Calculated properties

At the r²SCAN level, GaMo2Si in No. 194 shows a volume of 16.1 Å³ per atom.
At the PET-OMAD-S (machine-learned potential) level, Cu2BaO2 in No. 141 (biaxially strained by -1.5% in the (110) plane) shows a volume of 16.0 Å³ per atom. Measurements on unstrained Cu2BaO2 (I41/amd) find a volume of 16.48 Å³/atom (diffraction).
According to r²SCAN, Al3GaBP5 in No. 160 has a volume of 18.7 Å³ per atom.
According to r²SCAN, MoSnNa2N4 in No. 82 has a volume of 15.5 Å³ per atom.
According to r²SCAN, K5H4Br in No. 166 has a volume of 25.5 Å³ per atom.
According to GGA-PBEsol, tetragonal copper cadmium germanium selenide (biaxially strained by +2% in the (001) plane) has a volume of 22.9 Å³ per atom.
At the vdW-DF3-opt2 level, L12 Cu3Au shows a volume of 13.0 Å³ per atom. In experiments on Cu3Au (Pm-3m), the volume is 13.08 Å³/atom (diffraction).
According to MEAM (force field), CoCrMn14 in No. 123 (P = 4 GPa) has a volume of 12.0 Å³ per atom.
According to DFT-LDA, RhNiAl3 in No. 156 has a volume of 14.1 Å³ per atom.
According to MACE-MPA-0 (machine-learned potential), ZnSc2GdN in No. 123 (P = 5 GPa) has a volume of 17.8 Å³ per atom.
According to rVV10, CHN in I4mm has a volume of 12.7 Å³ per atom.
At the r²SCAN level, CoTe5 in Cmmm shows a volume of 29.8 Å³ per atom.
At the GGA-PBEsol level, ZrCrSi4C6 in Pmm2 (-2% uniaxial strain along [001]) shows a volume of 11.1 Å³ per atom.
At the GGA-PBEsol level, NiCoSrP2 in No. 22 (F222 ordering) shows a volume of 16.1 Å³ per atom.
At the GGA-PBEsol level, Ag3PSe4 in No. 31 (biaxially strained by +0.8% in the (100) plane) shows a volume of 23.5 Å³ per atom.
According to PET-MAD-S 1.6 (machine-learned potential), orthorhombic CuSrO2 (P = 20 GPa) has a volume of 12.1 Å³ per atom.
At the HSE level, As6WO12 in No. 148 shows a volume of 16.8 Å³ per atom.
According to vdW-DF2, SnPtTe4 in C2/m has a volume of 34.4 Å³ per atom.
According to GFN1-xTB (tight binding), ordered MoTe0.25S1.75 in No. 160 (remark: doubtful: it relaxed to a cell whose proportions differ from the given one's by over 8%) has a volume of 18.3 Å³ per atom.
According to GGA-PBEsol, Nb3V3RhGa in R3 has a volume of 15.0 Å³ per atom.
According to r²SCAN, LiTaS3 in Pnma (+3% biaxial strain in the (010) plane) has a volume of 20.3 Å³ per atom.
According to HSE, indium(III) sulfide in No. 9 (-3% uniaxial strain parallel to [010]) has a volume of 26.7 Å³ per atom. In experiments on unstrained In2S3 (R-3c), the volume is 21.83 Å³/atom (diffraction).
According to EAM (force field), AuFe4Mo in No. 216 has a volume of 13.2 Å³ per atom.
According to r²SCAN, Ag3V in No. 221 has a volume of 17.3 Å³ per atom.